formula; symmetry; case; theory; result; observed
In₄C₂SSe; #82; -; PET-OMat-S+D3(BJ) (machine-learned potential); bulk elastic modulus 77 GPa; -
pyrochlore Lu₂V₂O₇; -; FM spin arrangement; WC; "density of electronic states g(E) within roughly 0.4 eV on either side of the Fermi level 0.480 states/eV per atom; spin polarisation near the Fermi level 98.23 %; maximum local spin moment 0.983 μ_B"; Lu2V2O7 (Fd-3m): ordered moment = 0.97 μB (powder, for V, 5 K, SQUID saturation moment per V)